| Compound | Symmetry | System | Functional | Result | measured |
|---|---|---|---|---|---|
| magnesium zinc mercury sulfide MgZnHg2S4 | Cm | - | HISS | calculated minimum direct band gap 2.041 eV; hole effective mass (harmonic mean over directions) 0.388 m₀ | - |
| rock salt BaO | - | - | GW (G₀W₀@HSE06) | calculated minimum direct band gap 3.745 eV | smallest direct gap = 3.98 eV (NaCl type, single crystal, 2 K, direct gap at X point) |
| BaSiF6 | R-3m | under uniaxial strain of +2% in the [0001] direction | HISS | calculated minimum direct band gap 11.31 eV; energy difference ΔE with respect to the unstrained lattice 1.679 meV per atom; uniaxial normal stress (compression negative) 1.960 GPa | - |
| BaLa2TiO6 | R3 | - | LMBJ | calculated minimum direct band gap 4.383 eV | - |
| zirconium oxide ZrO2 | C2/m | in the SnO2 lattice | r2SCAN+SOC | calculated minimum direct band gap 5.001 eV | unstrained ZrO2 (monoclinic, P21/c): smallest direct gap = 5.3 eV (electron energy loss spectroscopy) |
| silver lithium lanthanum phosphide AgLi2LaP2 | P-3m1 | under uniaxial strain of +1.5% in the [0001] direction | GW (G₀W₀@r2SCAN) | calculated minimum direct band gap 0.683 eV | - |
| CsRbH2Cl4 | I422 | - | PBEsol | calculated minimum direct band gap 5.377 eV | - |
| TiSi3O8 | Cmmm | - | PBEsol0 | calculated minimum direct band gap 4.298 eV | - |
| potassium silver zinc oxide KAgZn3O4 | Cm | biaxial ε∥ = +2.4%, (010) plane | DD-r2SCANH | calculated minimum direct band gap 2.304 eV | - |
| Rb3K3OSe2 | Fmm2 | in the Rb3K3OTe2 lattice | HSE06 | calculated minimum direct band gap 1.789 eV | - |
| Hf4N4At3Br | Fmm2 | - | DD-PBE0 | calculated minimum direct band gap 2.272 eV | - |
| K2NaLiSSe | Pmm2 | biaxial ε∥ = -0.5%, (100) plane | HSE12s | calculated minimum direct band gap 3.524 eV | - |
| strontium aluminum niobium oxide Sr2AlNbO6 | P4/mmm | - | HSE12 | calculated minimum direct band gap 2.955 eV | - |
| strontium palladium fluoride SrPdF6 | Fm-3m | - | DD-RSH-CAM | calculated minimum direct band gap 9.225 eV | - |
| YVO4 | P4/nbm | - | r2SCANh | calculated minimum direct band gap 3.453 eV | YVO4 (I41/amd): optical gap = 4.0 eV (approximate absorption edge) |
| SAt | P-1 | - | HISS+SOC | calculated minimum direct band gap 2.409 eV | - |
| Li2ClI | I-42d | +3% biaxial strain in the (001) plane | PBE0 | calculated minimum direct band gap 6.124 eV | - |
| GaAlSb2S6 | R3m | - | HSE06+D3(BJ) | calculated minimum direct band gap 1.186 eV | - |
| CaC2-type BaO2 | - | shear strain of +1.5% between the [001] and [110] directions | GLLB-SC | calculated minimum direct band gap 5.366 eV | - |
| Cu2CdSiSe4 | I-42m | - | HSE06 | calculated minimum direct band gap 1.535 eV | - |
| chalcopyrite BeSiN2 | I-42d | - | HSE06 | calculated minimum direct band gap 4.964 eV | - |
| coesite (SiO2) | C2/c | +2.4% biaxial strain in the (100) plane, other dimensions held | vdW-DF-cx | calculated minimum direct band gap 5.546 eV | unstrained SiO2 (P42/mnm): optical gap = 8.75 eV (single crystal, 290 K, optical absorption threshold) |
| lead bismuth sulfide PbBi2S4 | R-3m | in the CaBi2S4 lattice | HSE06 | calculated minimum direct band gap 1.224 eV | - |
| barium zinc oxide BaZnO2 | Cmcm | biaxial ε∥ = -1%, (001) plane | M06-SX | calculated minimum direct band gap 4.296 eV | - |
| lutetium gold gallium sulfide LuAu2GaS4 | I-4 | - | HSE06 | calculated minimum direct band gap 1.786 eV | - |
| Cu2AlBSe4 | I-4 | -3% uniaxial strain along [001] | GW (G₀W₀@r2SCAN) | calculated minimum direct band gap 2.160 eV | - |
| MgGa2SiO6 | I4/m | - | DSH | calculated minimum direct band gap 2.691 eV | - |
| Zn2PbSeS3 | Cm | - | PBE0 | calculated minimum direct band gap 2.165 eV | - |
| Ga2Al5As7 | R3m | - | HSE06 | calculated minimum direct band gap 2.079 eV | - |
| francium gold copper selenide FrAu2CuSe2 | C2/m | under uniaxial strain of -2% in the [010] direction | DSH | calculated minimum direct band gap 3.389 eV | - |
| yttrium gallium nitride YGa3N4 | R3m | - | HSE06 | calculated minimum direct band gap 2.543 eV | - |
| KBiSTe | R3m | - | DD-PBE0 | calculated minimum direct band gap 2.059 eV | - |